Simulation summary

compound, space group, system, experimental value, method, remark, result
NiPd2Co, "P2/m, monoclinic", -, -, GGA-PBEsol, -, a-axis length 4.470 Å; b-axis lattice constant 2.641 Å; c lattice constant 4.597 Å; D_calc 10.78 g/cc; mean nearest-neighbour (NN) spacing 2.592 Å; conventional unit-cell parameter β 110.3 degrees
MnP-type platinum monogermanide, -, -, "a = 5.75, b = 3.72, c = 6.11 Å (powder, X-ray diffraction, on the paper's own axes)", GGA-PBEsol, -, a-axis length 5.739 Å; b-axis lattice constant 3.715 Å; c lattice constant 6.065 Å; D_calc 13.75 g/cc; mean nearest-neighbour (NN) spacing 2.486 Å; minimum nearest-neighbour distance for Pt 2.486 Å
Co3O4, Fd-3m, -, "a = 8.066 Å (spinel), density 6.07 g/cm³ (spinel)", GGA-PBEsol, -, a-axis length 7.975 Å; D_calc 6.307 g/cc; mean nearest-neighbour (NN) spacing 1.898 Å
Al8Mn4Sc, "I4/mmm, tetragonal", -, "a = 8.773, c = 5.063 Å (diffraction)", GGA-PBE, -, a-axis length 8.733 Å; c lattice constant 4.992 Å
In2Cu3ScO6, "C2/m, monoclinic", under biaxial strain of +2.4% in the (001) plane, -, GGA-PBEsol, -, a-axis length 17.47 Å; b-axis lattice constant 3.353 Å; c lattice constant 5.963 Å; D_calc 5.632 g/cc; mean nearest-neighbour (NN) spacing 1.907 Å; shortest Cu–neighbor distance in the first coordination shell 1.813 Å
Cr3Er2Ge, "Ama2, orthorhombic", -, -, GGA-PBE, -, a-axis length 8.761 Å; b-axis lattice constant 9.168 Å; c lattice constant 5.238 Å
rock-salt niobium nitride, -, pressurized to 4 GPa, "NbN (cubic, Fm-3m) at ambient pressure: a = 4.385 Å (combustion-synthesized powder), density 8.36 g/cm³ (theoretical density)", GGA-PBE, -, a-axis length 4.400 Å; D_calc 8.338 g/cc; mean nearest-neighbour (NN) spacing 2.200 Å; shortest N–neighbor distance in the first coordination shell 2.200 Å; distance from N to its farthest first-shell neighbor 2.200 Å; volume strain ε_V -1.255 %
TaTiHfN3, "P-3m1, trigonal", under biaxial strain of -0.75% in the (0001) plane, -, LDA, -, a-axis length 3.041 Å; c lattice constant 15.13 Å; D_calc 12.32 g/cc; mean nearest-neighbour (NN) spacing 2.147 Å; shortest Ta–neighbor distance in the first coordination shell 2.160 Å; distance from Ta to its farthest first-shell neighbor 2.177 Å
ordered Sn0.5Ge0.5Se, -, "nanosheet, +1.6% in-plane uniaxial strain perpendicular to the shortest lattice vector", -, GGA-PBEsol, -, a-axis length 4.039 Å; b-axis lattice constant 4.301 Å; mean nearest-neighbour (NN) spacing 2.599 Å; thickness between the outermost atoms 2.669 Å; shortest Se–neighbor distance in the first coordination shell 2.519 Å; distance from Se to its farthest first-shell neighbor 3.081 Å
VHoB4, "Pbam, orthorhombic", -, -, GGA-PBE, -, a-axis length 5.992 Å; b-axis lattice constant 11.60 Å; c lattice constant 3.432 Å
ordered Sn0.3Ge0.4Si0.3, "Cm, monoclinic", under biaxial strain of -1% in the (001) plane, -, r²SCAN, -, a-axis length 13.61 Å; b-axis lattice constant 4.088 Å; c lattice constant 10.13 Å; D_calc 4.908 g/cc; mean nearest-neighbour (NN) spacing 2.467 Å; shortest Sn–neighbor distance in the first coordination shell 2.554 Å
PdIr2, "I4/mmm, tetragonal", [001] axis strained uniaxially by -4.5%, -, GGA-PBE, -, a-axis length 2.799 Å; c lattice constant 11.16 Å; D_calc 18.65 g/cc; mean nearest-neighbour (NN) spacing 2.680 Å; shortest Ir–neighbor distance in the first coordination shell 2.644 Å; distance from Ir to its farthest first-shell neighbor 2.799 Å
K4NaCl5, R-3m, -, -, GGA-PBE, -, a-axis length 4.406 Å; c lattice constant 54.30 Å; D_calc 1.946 g/cc; mean nearest-neighbour (NN) spacing 3.105 Å; shortest K–neighbor distance in the first coordination shell 3.163 Å; distance from K to its farthest first-shell neighbor 3.164 Å
TaNb, P4/nmm, -2% biaxial strain in the (001) plane, -, GGA-PBE, -, a-axis length 3.247 Å; c lattice constant 13.58 Å; D_calc 12.70 g/cc; mean nearest-neighbour (NN) spacing 2.852 Å; shortest Ta–neighbor distance in the first coordination shell 2.854 Å; distance from Ta to its farthest first-shell neighbor 2.864 Å
CuAuTi2Si4, "P-4m2, tetragonal", pressurized to 10 GPa, -, GGA-PBEsol, -, a-axis length 3.559 Å; c lattice constant 8.425 Å; D_calc 7.292 g/cc; mean nearest-neighbour (NN) spacing 2.531 Å; shortest Cu–neighbor distance in the first coordination shell 2.516 Å; distance from Cu to its farthest first-shell neighbor 2.519 Å
Co9NbTaTi, "Amm2, orthorhombic", -, -, GGA-PBE, -, a-axis length 3.630 Å; b-axis lattice constant 5.135 Å; c lattice constant 15.41 Å; D_calc 9.854 g/cc; mean nearest-neighbour (NN) spacing 2.548 Å; shortest Ti–neighbor distance in the first coordination shell 2.548 Å
Bi2SbTe3, "P3m1, trigonal", -, -, PBE+D3(BJ), -, a-axis length 4.373 Å; c lattice constant 23.68 Å; D_calc 7.814 g/cc; mean nearest-neighbour (NN) spacing 3.070 Å
LaLuO3, C2/m, -1% uniaxial strain along [100], -, r²SCAN, -, a-axis length 13.29 Å; b-axis lattice constant 3.852 Å; c lattice constant 6.430 Å; D_calc 8.180 g/cc; mean nearest-neighbour (NN) spacing 2.258 Å; shortest La–neighbor distance in the first coordination shell 2.358 Å
IrRuNb2O8, "Cmmm, orthorhombic", -, -, GGA-PBE, -, a-axis length 6.589 Å; b-axis lattice constant 6.673 Å; c lattice constant 6.261 Å; D_calc 7.323 g/cc; mean nearest-neighbour (NN) spacing 2.018 Å
YbMg2Bi2, P-3m1, -, "a = 4.726, c = 7.645 Å (trigonal CaAl2Si2-type, 300 K, powder XRD)", GGA-PBE, -, a-axis length 4.768 Å; c lattice constant 7.652 Å; D_calc 7.049 g/cc; mean nearest-neighbour (NN) spacing 3.012 Å; shortest Bi–neighbor distance in the first coordination shell 2.943 Å; distance from Bi to its farthest first-shell neighbor 3.292 Å
ordered In0.25Ga0.75P, "R3m, rhombohedral", [1-100] axis strained uniaxially by -1.2%, -, GGA-PBE, -, a-axis length 3.939 Å; c lattice constant 39.11 Å; D_calc 4.214 g/cc; mean nearest-neighbour (NN) spacing 2.398 Å; shortest P–neighbor distance in the first coordination shell 2.371 Å; distance from P to its farthest first-shell neighbor 2.568 Å
NbSbBr, "P-6m2, hexagonal", under biaxial strain of +1% in the (0001) plane, -, rev-vdW-DF2, -, a-axis length 3.334 Å; c lattice constant 14.85 Å; D_calc 6.843 g/cc; mean nearest-neighbour (NN) spacing 2.792 Å; shortest Br–neighbor distance in the first coordination shell 2.685 Å; distance from Br to its farthest first-shell neighbor 2.685 Å
ordered In0.125Ga0.875Se0.5S0.5, "Cm, monoclinic", -, -, PBE+D3(BJ), -, a-axis length 32.36 Å; b-axis lattice constant 3.707 Å; c lattice constant 6.428 Å; D_calc 4.599 g/cc; mean nearest-neighbour (NN) spacing 2.407 Å; conventional unit-cell parameter β 101.4 degrees
Sn3Ge4Te7, "C2/m, monoclinic", -, -, r²SCAN, -, a-axis length 18.93 Å; b-axis lattice constant 4.337 Å; c lattice constant 10.67 Å; D_calc 6.301 g/cc; mean nearest-neighbour (NN) spacing 3.012 Å; conventional unit-cell parameter β 112.1 degrees
In2PtSr, "Cmcm, orthorhombic", -, "a = 4.475, b = 10.91, c = 7.876 Å (powder, X-ray diffraction, on the paper's own axes)", GGA-PBE, -, a-axis length 4.536 Å; b-axis lattice constant 11.09 Å; c lattice constant 8.017 Å; D_calc 8.437 g/cc; mean nearest-neighbour (NN) spacing 2.896 Å; shortest In–neighbor distance in the first coordination shell 2.819 Å
barium monogermanide (BaGe), "Cmcm, orthorhombic", [100] axis strained uniaxially by -1%, "BaGe (Cmcm): a = 5.057, b = 11.942, c = 4.299 Å (diffraction, on the paper's own axes)", GGA-PBE, -, a-axis length 5.045 Å; b-axis lattice constant 12.29 Å; c lattice constant 4.355 Å; D_calc 5.165 g/cc; mean nearest-neighbour (NN) spacing 3.068 Å; shortest Ge–neighbor distance in the first coordination shell 2.685 Å
TaNbN2, Pmm2, -, -, GGA-PBEsol, -, a-axis length 2.865 Å; b-axis lattice constant 2.931 Å; c lattice constant 5.074 Å; D_calc 11.76 g/cc; mean nearest-neighbour (NN) spacing 2.209 Å; shortest Ta–neighbor distance in the first coordination shell 2.201 Å
ordered Ga0.5Al0.5N, "R3m, rhombohedral", pressurized to 0.5 GPa, -, GGA-PBE, -, a-axis length 3.163 Å; c lattice constant 15.50 Å; D_calc 4.625 g/cc; mean nearest-neighbour (NN) spacing 1.918 Å; average nearest-neighbor distance at the 4-coordinate N site 1.938 Å
phi-AgIn2, I4/mcm, -0.8% biaxial strain in the (001) plane, "unstrained AgIn2 (CuAl2 type, I4/mcm): a = 6.883, c = 5.615 Å", r²SCAN, "doubtful: the k-mesh, or the interpolation on it, may be too coarse", a-axis length 6.803 Å; c lattice constant 5.781 Å; shortest Ag–neighbor distance in the first coordination shell 2.891 Å; distance from Ag to its farthest first-shell neighbor 2.949 Å; strain perpendicular to the (001) plane 0.668 %
ordered Cd0.5Zn0.5Te, "P3m1, trigonal", under biaxial strain of -0.75% in the (0001) plane, -, GGA-PBE, -, a-axis length 4.475 Å; c lattice constant 7.492 Å; D_calc 5.534 g/cc; mean nearest-neighbour (NN) spacing 2.723 Å; shortest Te–neighbor distance in the first coordination shell 2.679 Å; distance from Te to its farthest first-shell neighbor 2.852 Å
ordered SnSe0.5Te0.5, -, nanosheet, -, GGA-PBEsol, -, a-axis length 4.354 Å; b-axis lattice constant 8.680 Å; mean nearest-neighbour (NN) spacing 2.786 Å; thickness between the outermost atoms 3.206 Å
In3AsSb2, "Imm2, orthorhombic", under biaxial strain of +2.25% in the (001) plane, -, GGA-PBEsol, -, a-axis length 4.615 Å; b-axis lattice constant 13.84 Å; c lattice constant 6.195 Å; D_calc 5.566 g/cc; mean nearest-neighbour (NN) spacing 2.719 Å; shortest In–neighbor distance in the first coordination shell 2.655 Å